{"formula": "Ta15C13", "sg": "C2/m", "xc": "r²SCAN", "shear modulus [GPa]": 189, "Young's modulus [GPa]": 467}
{"formula": "TaS3", "sg": "P21/m", "case": "(201) surface", "xc": "r²SCAN+rVV10", "surface energy [J/m²]": 0.3}
{"formula": "Ca2Bi2O7", "sg": "Imma", "xc": "r²SCAN", "density [g/cm³]": 6.52, "energy above competing phases [meV/atom]": -19, "cohesive energy [eV/atom]": 4.46}
{"formula": "Ag3Pd2", "sg": "#71", "xc": "r²SCAN+rVV10", "shear modulus [GPa]": 46, "Young's modulus [GPa]": 125}
{"formula": "A15 BiNb3", "xc": "r²SCAN", "net moment [μB per atom]": 0.0}
{"formula": "Sc4Se2Te", "sg": "#63", "xc": "r²SCAN+rVV10", "net moment [μB per atom]": 0.0}
{"formula": "magnesium orthovanadate", "sg": "#64", "case": "(130)-oriented surface", "xc": "r²SCAN+rVV10", "ionization potential [eV]": 7.7}
{"formula": "CaGaGeLaTe2", "sg": "#166", "case": "(0001)-oriented surface", "xc": "r²SCAN", "work function [eV]": 5.9}
{"formula": "indium", "sg": "#64", "xc": "r²SCAN+rVV10", "volume [Å³ per atom]": 28, "observed": "In (I4/mmm): volume 26.14 Å³/atom (diffraction)"}
{"formula": "L12 Au3Pt", "sg": "#221", "case": "(111)-oriented surface", "xc": "r²SCAN", "remark": "on (111), with the saddle 0.47 eV below the gas", "barrier to splitting gaseous H2S in r2SCAN [eV]": 0.00}
{"formula": "MoO7V2", "sg": "#2", "xc": "r²SCAN+U", "bulk modulus [GPa]": 159}
{"formula": "CuSe4Tl2V", "sg": "#31", "xc": "r²SCAN+rVV10", "density [g/cm³]": 6.65, "cohesive energy [eV/atom]": 3.65}
{"formula": "C40Si39Ti", "sg": "#6", "case": "(010)-oriented surface", "xc": "r²SCAN", "remark": "on the SiC side of (010), C next to Si, H to C", "energy of CH4's fragments side by side in r2SCAN [eV]": -1.87}
{"formula": "Sb2O5", "sg": "P42/mnm", "xc": "HSE", "calculated band gap [eV]": 3.2, "observed": "Sb2O5 (phase not stated): band gap 3.0 eV (anodic passive film on the metal)"}
{"formula": "CrLa2O6", "sg": "#15", "xc": "r²SCAN+U", "bulk modulus [GPa]": 109}
{"formula": "BiO2Y2", "sg": "#139", "xc": "r²SCAN+D4", "volume [Å³ per atom]": 20}
{"formula": "C8TaW7", "sg": "#187", "xc": "r²SCAN", "bulk modulus [GPa]": 389}
{"formula": "Li2Mg30O39Zn8", "sg": "#65", "xc": "r²SCAN", "volume [Å³ per atom]": 9}
{"formula": "(NH4)3CsSn4Cl12", "sg": "P1", "xc": "G₀W₀@r²SCAN (with r²SCAN's spin-orbit coupling added)", "calculated least direct gap by G0W0 with spin-orbit coupling [eV]": 4.33, "calculated excess of the least direct gap over the band gap by G0W0 with spin-orbit coupling [eV]": 0.02}
{"formula": "AuIn31P31I", "sg": "R3m", "xc": "HSE", "calculated band gap [eV]": 1.0}
{"formula": "cadmium indium selenide", "sg": "#91", "xc": "HSE", "calculated band gap [eV]": 0.5, "observed": "CdIn2Se4 (P-42m): band gap 1.55 eV (photocurrent spectral response in a photoelectrochemical cell)"}
{"formula": "As4BeCdSi2", "sg": "#82", "case": "neutral missing Cd atom (VCd), cadmium chemical potential at its upper limit", "xc": "r²SCAN", "defect formation energy [eV]": 2.5}
{"formula": "AlBaLaO6Ti", "sg": "#129", "case": "Na interstitial (Na_i)", "xc": "r²SCAN, against HSE06's band edges", "defect's donor level, below the conduction-band bottom [eV]": 0.68, "defect's deepest level, from the nearer band edge [eV]": 0.68}
{"formula": "Pd5Tl3", "sg": "#63", "case": "(010)-oriented surface", "xc": "r²SCAN", "work function [eV]": 4.2}
{"formula": "As3CaIn2Nd", "sg": "#156", "xc": "r²SCAN", "density [g/cm³]": 5.55, "energy above competing phases [meV/atom]": 35}
{"formula": "sodium triborate", "sg": "#33", "xc": "r²SCAN+rVV10", "volume [Å³ per atom]": 10, "observed": "NaB3O5 (P21/c): volume 11.12 Å³/atom (diffraction)"}
{"formula": "C6Mo2Ti5Zn2", "sg": "#166", "xc": "r²SCAN", "density [g/cm³]": 6.25, "cohesive energy [eV/atom]": 6.25, "states at Fermi level [per eV per atom]": 0.227}
{"formula": "HfN3Y2", "sg": "#164", "xc": "r²SCAN", "shear modulus [GPa]": 145, "Young's modulus [GPa]": 351}
{"formula": "Mn3O5Y", "sg": "#194", "xc": "r²SCAN", "net moment [μB per atom]": 0.0}
{"formula": "Al4Cu9Sr", "sg": "#140", "xc": "r²SCAN", "net moment [μB per atom]": 0.0}
{"formula": "Ca3Bi2Sc3S4", "sg": "P-3m1", "xc": "r²SCAN", "energy of formation [eV per atom]": -1.8}
{"formula": "CsHf2Te3", "sg": "#187", "case": "(10-12)-oriented surface", "xc": "r²SCAN", "remark": "perhaps lowered by a distortion", "surface energy [J/m²]": 0.4}